DFT results

V₂Ni₃C₆ (Cmmm) / PBE / formation energy from the elements 0.72 eV atom⁻¹
MnP-type WP / PBE / mean atomic volume 14.7 Å³ per atom [expt.: volume 14.39 Å³/atom (diffraction)]
Li₂TaNbO₆ (R3̄), under 5 GPa pressure / r2SCAN (remark: doubtful) / reciprocal of the direction-averaged inverse hole effective mass 1.737 mₑ
PbMgFeH₆ (F4̄3m) / PBE / calculated direct band gap 0.679 eV
Sn₂VO₄ (P4₂/mbc) / PBE+U / mean atomic volume 15.7 Å³ per atom
Na₃CdNi₂F₉ (P4/mmm) / PBE+U / mean atomic volume 14.4 Å³ per atom
NiFe₂Co (I4/mmm) / PBEsol / resistivity–mean free path product in the basal plane 5.627 10⁻¹⁶ Ω m² / ρλ figure of merit for c-axis transport 9.475 10⁻¹⁶ Ω m²
SnSiGe₂ (P4̄m2) / LDA (remark: doubtful: it includes the strain energy of another functional's geometry) / formation energy from the elements 0.07 eV atom⁻¹
PbBi2Te4, sheet / r2SCAN / ionization potential (IP) 5.57 eV
Ge3Si5 (P3m1), -2% biaxial strain in the (0001) plane / LDA / mean atomic volume 19.6 Å³ per atom
ZrTi2PdSi4 (Pm), +3% uniaxial strain along [010] / vdW-DF-cx (remark: doubtful: the average over energy may be far from the value at the Fermi level itself, and can even change the other way) / DOS near EF (about ±0.2 eV) 0.613 states/eV per atom
HfAgSi2 (P4/nmm) / PBEsol / formation energy from the elements -0.38 eV atom⁻¹